Computed values

DFT (r2SCAN) run on α-Li3N finished: cell volume per atom = 10.9 Å3/atom [lab value: volume = 11.36 Å³/atom (diffraction)]
TASK run on alpha-MoO3 in Pnma, geometry optimized at the r²SCAN+rVV10 level finished: calculated electronic band gap = 2.63 eV [lab value: band gap = 3.2 eV (orthorhombic alpha-MoO3)]
optB86b-vdW run on cesium manganese bromide CsMnBr3 in P63/mmc finished: rigidity modulus μ of the isotropic aggregate = 8.52 GPa, E_iso = 22.1 GPa, aggregate Poisson's ratio = 0.294, stiffness matrix element C11 = 32.8 GPa, stiffness matrix element C12 = 11.3 GPa, stiffness matrix element C13 = 7.5 GPa
r2SCAN+rVV10 run on rock-salt LiCl finished: static ε_r = 11.0 [lab value: static permittivity = 11.05 (298 K, at 2 MHz)]
vdW-DF3-opt2 run on CuCd(SeO3)2 in P21/c finished: cell volume per atom = 14.2 Å3/atom [lab value: volume = 14.13 Å³/atom (293 K, diffraction)]
B3LYP run on tetragonal BiOCl in P4/nmm, geometry optimized at the r²SCAN+rVV10 level (remark: it relaxed far from the starting structure) finished: calculated minimum direct energy gap = 4.52 eV [lab value: smallest direct gap = 3.5 eV (298 K, optical absorption)]
r2SCAN+rVV10 run on Ba6Al4(B6O13)(B6O14)(BO3)2 in P-1 finished: heat of formation = -3.00 eV atom⁻¹
revPBE run on c-Zr3N4 finished: cell volume per atom = 11.3 Å3/atom [lab value: volume = 10.94 Å³/atom (diffraction)]
PBE+D3 run on body-centered cubic Ta finished: cell volume per atom = 17.8 Å3/atom [lab value: volume = 18.01 Å³/atom (diffraction)]
DFT (r2SCAN) run on Pb3Bi(PO4)3 in Cc finished: cell volume per atom = 14.9 Å3/atom
vdW-DF3-opt2 run on cubic SrGeO3 finished: cell volume per atom = 11.2 Å3/atom [lab value: SrGeO3 (C2/c): volume = 15.91 Å³/atom (293 K, diffraction)]
DFT (r2SCAN) run on iron bromide FeBr2 in P-3m1 finished: lattice constant a = 3.763 Å, lattice constant c = 6.477 Å [lab value: a = 3.74, c = 6.171 Å (hexagonal)]
DFT (r2SCAN) run on La4FeSb2S10 in Pbcm finished: heat of formation = -1.64 eV atom⁻¹
MS2 run on cesium antimonide Cs2Sb in Pnma finished: cell volume per atom = 49.3 Å3/atom [lab value: volume = 46.27 Å³/atom (diffraction)]
DFT-LDA run on Ca2AlNbO6 in P21/c finished: cell volume per atom = 10.7 Å3/atom
QSGW with the vertex run on TlSe-type TlS, geometry optimized at the r²SCAN+rVV10 level finished: calculated electronic band gap = 1.48 eV [lab value: band gap = 0.9 eV]
optB86b-vdW run on RbCoF3 in Pm-3m finished: cell volume per atom = 14.0 Å3/atom
HSEsol run on monazite-type SrCrO4 finished: heat of formation = -2.29 eV atom⁻¹ [lab value: formation enthalpy = -1435 kJ/mol (monoclinic)]
r2SCAN0 run on chromium phosphide CrP4 in C2/c finished: lattice constant a = 5.185 Å, lattice parameter b = 10.926 Å, lattice constant c = 6.043 Å, angle between the a and c axes = 111.96 deg [lab value: a = 5.191, b = 10.76, c = 5.771 Å (on the paper's own axes)]
B3LYP run on langbeinite Tl2Cd2(SO4)3 finished: calculated minimum direct energy gap = 6.15 eV
DFT (PBE) run on Zn3In2S6 in P3m1 finished: lattice constant a = 3.912 Å, lattice constant c = 18.464 Å [lab value: a = 3.87, c = 18.9 Å (diffraction)]
HSEsol run on europium indium phosphide Eu3In2P4 in Pnnm finished: calculated electronic band gap = 0.29 eV [lab value: band gap = 0.5 eV (approximate, from Eg/2kT fit over 130-300 K, resistivity vs temperature)]
PBEsol+U run on CdCl2-type NiCl2 in R-3m (remark: on the crystal relaxed again in that) finished: static ε_r = 4.8
B3LYP run on Cr2(SO4)3 in R-3 finished: lattice constant a = 8.272 Å, lattice constant c = 22.204 Å [lab value: a = 8.124, c = 21.944 Å (diffraction)]
DFT (PBEsol) run on orthorhombic LaFeO3 in Pnma finished: calculated electronic band gap = 0.00 eV
BEEF-vdW run on spinel ZnCr2S4 finished: incompressibility = 83 GPa [lab value: bulk modulus = 96 GPa (300 K, synchrotron powder XRD in a diamond anvil cell with helium)]
r2SCAN+D3 run on LaCuOTe in P4/nmm finished: cell volume per atom = 20.1 Å3/atom
vdW-DF3-opt2 run on europium titanium oxide EuTiO3 in Pm-3m finished: rigidity modulus μ of the isotropic aggregate = 107 GPa, E_iso = 270 GPa, aggregate Poisson's ratio = 0.262, stiffness matrix element C11 = 356 GPa, stiffness matrix element C12 = 106 GPa, stiffness matrix element C13 = 106 GPa [lab value: Young's modulus = 280 GPa (from the resonant ultrasound elastic moduli of Li et al.), C11 = 307.2 GPa (cubic perovskite, single crystal, 288 K, resonant ultrasound spectroscopy), C12 = 107.1 GPa (at 288 K, by resonant ultrasound spectroscopy, on a single crystal)]
HSE06+D3 run on 1T-VSe2 (remark: without LO-TO splitting) finished: highest Γ-point phonon frequency = 326 cm⁻¹
DFT (PBE) run on lead hafnium oxide PbHfO3 in Pbam finished: electronic part of the relative permittivity (ε_el) = 6.00
PBE+D3 run on K2SO4 in Pnma finished: highest Γ phonon frequency (with NAC) = 1148 cm⁻¹
revPBE run on europium iridium germanide EuIrGe3 in I4mm finished: rigidity modulus μ of the isotropic aggregate = 40.7 GPa, E_iso = 106 GPa, aggregate Poisson's ratio = 0.298, stiffness matrix element C11 = 152 GPa, stiffness matrix element C12 = 43.3 GPa, stiffness matrix element C13 = 61.4 GPa